First-principles data

| Compound | Space group | System | Functional | Remark | Volume [Å³/atom] | experiment |
|---|---|---|---|---|---|---|
| D022 Ga$_3$Nb | - | at 10 GPa | PBEsol | - | 14.5 | Ga3Nb (I4/mmm) at ambient pressure: volume = 15.69 Å³/atom (diffraction) |
| Sn3Si2C3 | Amm2 | - | PET-OMAD-S (machine-learned potential) | - | 17.6 | - |
| CoMnNi | P3m1 | +1.5% biaxial strain in the (0001) plane | MACE-MPA-0 (machine-learned potential) | - | 11.2 | - |
| NbS$_4$W | P$\bar{6}$m2 | - | GFN1-xTB (tight binding) | - | 16.8 | - |
| KP$_3$Sn$_3$ | Pnma | -1.2% uniaxial strain along [010] | PET-MAD-S 1.6 (machine-learned potential) | - | 29.2 | - |
| Si$_4$TiW$_2$Zr | Pm | - | MACE-MPA-0 (machine-learned potential) | doubtful: it relaxed to a cell whose proportions differ from the given one's by over 8% | 15.0 | - |
| Fe$_7$Ge$_6$Tm$_4$ | Im$\bar{3}$m | - | PBE | - | 15.9 | - |
| CdGeLu | P6$_3$mc | - | r2SCAN | - | 21.1 | - |
| STe$_4$Zn$_5$ | R3m | +2.4% biaxial strain in the (0001) plane | PBEsol | - | 27.0 | - |
| skutterudite CeFe4P12 | - | - | PET-OMat-S (machine-learned potential) | - | 13.9 | - |
| F$_6$KMn$_2$ | Imma | - | PBE+U | - | 16.8 | - |
| Br$_4$CdHg | P$\bar{4}$m2 | - | vdW-DF | - | 37.6 | - |
| Al$_3$Co$_2$Ni$_2$ | R$\bar{3}$m | - | PET-OMat-S (machine-learned potential) | - | 12.4 | - |
| HfNb$_2$Si$_4$Zr | Pmmm | at 10 GPa | PET-MAD-S 1.6 (machine-learned potential) | - | 15.6 | - |
| Rh | - | - | WC | - | 13.6 | volume = 13.75 Å³/atom (diffraction) |
| O$_2$V | Pa$\bar{3}$ | at 8 GPa | PET-OMat-S (machine-learned potential) | - | 9.2 | O2V (P21/c) at ambient pressure: volume = 9.84 Å³/atom (diffraction) |
| Sn3Si | P-4m2 | -0.8% uniaxial strain along [110] | GFN1-xTB (tight binding) | - | 30.6 | - |
| Hf$_2$Te$_8$VZr | P$\bar{3}$m1 | - | PBE+D3(BJ) | - | 27.2 | - |
| Hf3TiSe8 | C2/m | - | vdW-DF-cx | - | 23.7 | - |
| Ba$_2$O$_6$TiZr | Pmm2 | -0.75% biaxial strain in the (001) plane | rigid-ion Morse (force field) | doubtful | 13.7 | - |
| CuGaMg$_4$O$_6$ | P2/m | at 8 GPa | SevenNet-l3i5 (machine-learned potential) | - | 9.4 | - |
| F$_{18}$Mn$_2$Ni$_5$Sr$_2$ | P$\bar{1}$ | - | PBE+U | - | 12.9 | - |
| AlCoNiTa | P4mm | - | PET-OMat-S (machine-learned potential) | - | 13.0 | - |
| HgSSeZn | P3m1 | - | PET-OMAD-S (machine-learned potential) | - | 23.8 | - |
| HgMg5Se2Te4 | P3m1 | - | PBEsol | - | 31.3 | - |
| F$_6$NbZr | Fm$\bar{3}$m | - | PBE | - | 18.3 | - |
| paraelectric LiNbO3 | R-3c | -1.5% biaxial strain in the (0001) plane | PET-OMAD-S (machine-learned potential) | - | 10.4 | unstrained LiNbO3 (R-3c): volume = 10.29 Å³/atom (diffraction) |
| CrO$_6$Os | P4/mbm | - | PET-OMat-S (machine-learned potential) | - | 12.8 | - |
| ZnSnSe2 | P-6m2 | - | rev-vdW-DF2 | - | 30.9 | - |
| GeSi | P2$_1$/m | - | r2SCAN | - | 21.4 | - |
| SnBeSSe | P-6m2 | at 4 GPa | rev-vdW-DF2 | - | 22.3 | - |
| FeNiPt$_2$ | P4/mmm | - | PBEsol | - | 13.2 | - |